First-principles data

HISS gives EuNiZnAl2 (I4mm) a computed band gap of 0.00 eV.

DFT-PBEsol predicts that chalcopyrite ZnSnAs2 (I-42d) (at 2 GPa) has a volume of 24.3 Å³ per atom. When ZnSnAs2 (I-42d) at ambient pressure is measured, the volume is 25.04 Å³/atom (diffraction).

BEEF-vdW predicts that CdPbTe2 (R3m, No. 160) has a volume of 43.0 Å³ per atom.

DFT-PBEsol gives Mn4GaC (I422) (remark: not the ground state; doubtful) a density of states within about 0.2 eV of the Fermi level of 1.007 states/eV per atom.

DFT (LDA) predicts that Zr2PdGa (P4/mmm, No. 123) has a formation energy of -0.65 eV per atom.

DFT-r2SCAN gives Sr2AuN (R-3m, No. 166) (remark: doubtful) an electron effective mass of 0.24 electron masses.

DFT-HSE06 predicts that In4AuSb5 (Imm2) has a volume of 33.8 Å³ per atom.

DFT (LDA) gives Na2PdH6 (Fm-3m, No. 225) (uniaxially strained by +3% along [001], zero transverse strain) a mean electronic relative permittivity of 3.580, a long-wavelength refractive index (mean over directions) of 1.892 and a birefringence (extraordinary less ordinary index) of -0.002.

DFT-HSE06 gives BaAl2Po4 (I422, No. 97) a hole mass (harmonic mean over directions) of 0.239 m_e.

BLYP predicts that TaPd (P4/nmm, No. 129) (uniaxially strained by +1.6% along [100]) has a lowest optical phonon at the zone centre (negative if imaginary) of 107.4 cm⁻¹.

revTPSS gives Co2Si (P-62m) (remark: doubtful: it includes the strain energy of another functional's geometry) a formation energy of -0.41 eV per atom. Experiment gives Co2Si (Co2Si type, orthorhombic, Pnma) a formation enthalpy of -27.6 kcal/mol.

optPBE-vdW gives Re2STe3 (P-3m1, No. 164) a formation energy of 0.12 eV per atom.

SevenNet-0 (machine-learned potential) predicts that ScInCO (R-3m) (remark: without LO-TO splitting) has a highest zone-center phonon of 505 cm⁻¹.

PET-OMat-S (machine-learned potential) gives Ge4SSeTe2 (R3m, No. 160) a lowest optical phonon at the zone centre (negative if imaginary) of 41.24 cm⁻¹.

SevenNet-l3i5 (machine-learned potential) gives ScPOTeSe2 (P1, No. 1) a shear modulus (Hill average) of 6.60 GPa, a Young's modulus (Hill average) of 17.86 GPa, a Poisson's ratio (Hill average) of 0.353, a longitudinal speed of sound in a polycrystal of 2.777 km/s, a transverse speed of sound in a polycrystal of 1.322 km/s and an elastic Debye temperature of 146.4 K.

r2SCAN+SOC predicts that Ba4SiP (P4/mmm, No. 123) has a volume of 40.1 Å³ per atom.

PET-MAD-S 1.6 (machine-learned potential) predicts that Mg5S2Se3 (Imm2, No. 44) has a formation energy of -1.55 eV per atom.

DFT-r2SCAN gives Sc4HfZrCo6 (I4/mmm, No. 139) a volume of 15.8 Å³ per atom.

PET-OMAD-S (machine-learned potential) predicts that Ga2Sb4N3As3 (Pmm2, No. 25) (same cell size and shape as Ga2Al4N3As3) has a lowest optical phonon at the zone centre (negative if imaginary) of -212.5 cm⁻¹.

DFT-PBEsol gives MoPd3Zn2 (P4/mmm, No. 123) (remark: without LO-TO splitting) a highest zone-center phonon of 221 cm⁻¹.

r2SCAN+D3(BJ)-ATM predicts that CsKRbBiF6 (R3, No. 146) has a volume of 21.2 Å³ per atom.

DFT-HSE06 gives La3As2S (Immm) a density of states within about 0.2 eV of the Fermi level of 0.238 states/eV per atom, a shear modulus (Hill average) of 46.09 GPa, a Young's modulus (Hill average) of 114.7 GPa, a Poisson's ratio (Hill average) of 0.245, a longitudinal speed of sound in a polycrystal of 4.805 km/s and a transverse speed of sound in a polycrystal of 2.794 km/s.

DFT-HSE06 predicts that InVO4-III (uniaxially strained by -0.8% along [100]) has a computed band gap of 4.73 eV.

MACE-MPA-0 (machine-learned potential) predicts that Ti2NP (R3m, No. 160) has a lowest optical phonon at the zone centre (negative if imaginary) of 206.5 cm⁻¹.